Calculated properties

Within DFT (r2SCAN), Na2AgAuF4 in Pm is found to have a calculated electronic band gap of 0.00 eV.
Within DFT (LDA), Ti3MoN4 in P-6m2 (using the W3MoN4 cell parameters) is found to have a calculated electronic band gap of 0.00 eV.
Mg4RhNi in I422 was studied in HISS, where its calculated electronic band gap equals 0.00 eV.
NaAuBaSe2 in P2/c was studied in DSH+SOC, where its calculated electronic band gap equals 3.38 eV.
La4AlGa3 in Cm was studied in hybrid DFT (HSE06), where its calculated electronic band gap equals 0.00 eV.
Within DD-RSH-CAM, AlBN2 in P-4m2 (uniaxial [100] strain of -1.5%) is found to have a calculated electronic band gap of 4.67 eV.
CsNaAg2Se2 in P-3m1 was studied in hybrid DFT (HSE06), where its calculated electronic band gap equals 1.08 eV.
ZrCuAg in P4/nmm was studied in hybrid DFT (HSE06), where its calculated electronic band gap equals 0.00 eV.
Experiment gives AgAlO2 (Pna21) a band gap of 2.83 eV. Within PBEsol+D3(BJ), AgAlO2 in Pna21 is found to have a calculated electronic band gap of 0.73 eV.
Ni2CuIn3 in Cmmm was studied in hybrid DFT (HSE06), where its calculated electronic band gap equals 0.00 eV.
Within TPSSh, BSi2As in I-42d is found to have a calculated electronic band gap of 0.53 eV.
In3P2Sb in I-4m2 (P = 1 GPa) was studied in DFT (PBEsol), where its calculated electronic band gap equals 0.00 eV.
Pt3Rh in Pm-3m (P = 4 GPa) was studied in PBEsol+DMFT, where its calculated electronic band gap equals 0.00 eV.
Within HSEsol, SbBN2 in P-4m2 (using the AlBN2 cell parameters) is found to have a calculated electronic band gap of 0.00 eV.
Within DFT (r2SCAN), Nb4V2CuAu3 in Amm2 is found to have a calculated electronic band gap of 0.00 eV.
Zr4AgGa in I422 (-0.8% uniaxial strain along [100]) was studied in hybrid DFT (HSE06), where its calculated electronic band gap equals 0.00 eV.
Cd2Hg2SeS2Te in Pm was studied in hybrid DFT (HSE06), where its calculated electronic band gap equals 0.32 eV.
Within hybrid DFT (HSE06), CdSnSSe in R-3m (using the PbSnSSe cell parameters) is found to have a calculated electronic band gap of 0.90 eV.
Within r2SCAN+D3(BJ), Al2TeSe4 in I4/m (biaxial ε_∥ = +2%, (001) plane) is found to have a calculated electronic band gap of 1.71 eV.
HfZrCu2 in P4mm (using the HfZrAg2 cell parameters) was studied in hybrid DFT (HSE06), where its calculated electronic band gap equals 0.00 eV.
Fr2Ga2P2O in C2/m was studied in r2SCANh, where its calculated electronic band gap equals 1.94 eV.
Al2BPAs2 in P3m1 (biaxial ε_∥ = +1%, (0001) plane) was studied in hybrid DFT (HSE06), where its calculated electronic band gap equals 1.06 eV.
ZnWO4 in C2/c was studied in B1WC, where its calculated electronic band gap equals 4.43 eV.
Experiment gives unstrained Fe (phase not stated) a band gap of 0 eV (a metal, no gap). Within hybrid DFT (HSE06), ε-Fe ([0001], [1-100] shear strain component = +2.25%) is found to have a calculated electronic band gap of 0.00 eV.
KAu2SbSe4 in I-42m (using the KAg2SbSe4 cell parameters) was studied in BEEF-vdW, where its calculated electronic band gap equals 0.00 eV.
Within PBEsol+D3(BJ), Be2Sn2P3Sb in C2 is found to have a calculated electronic band gap of 0.33 eV.
CsRbGeBr4 in I4mm (biaxial ε_∥ = -1%, (110) plane) was studied in GW (G₀W₀@r2SCAN), where its calculated electronic band gap equals 2.21 eV.
As measured, unstrained AlSb (zincblende, F-43m) has a band gap of 1.6 eV (0 K). B3 AlSb (biaxial ε_∥ = +2%, (111) plane) was studied in HSEsol, where its calculated electronic band gap equals 1.37 eV.
K2BaSrI6 in R3 (-1.5% biaxial strain in the (0001) plane) was studied in r2SCAN0, where its calculated electronic band gap equals 6.18 eV.
Within hybrid DFT (HSE06), KPtO6I in P312 (biaxial ε_∥ = -0.75%, (11-20) plane) is found to have a calculated electronic band gap of 3.91 eV.
Within hybrid DFT (HSE06), Na2SiTeO6 in R3 is found to have a calculated electronic band gap of 5.26 eV.
Experiment gives IrAs2 (P21/c) an optical gap of 1.0 eV (arsenopyrite type, powder, 298 K, approximate value, diffuse reflectance). Within optB88-vdW, iridarsenite (IrAs2) is found to have a calculated electronic band gap of 0.79 eV.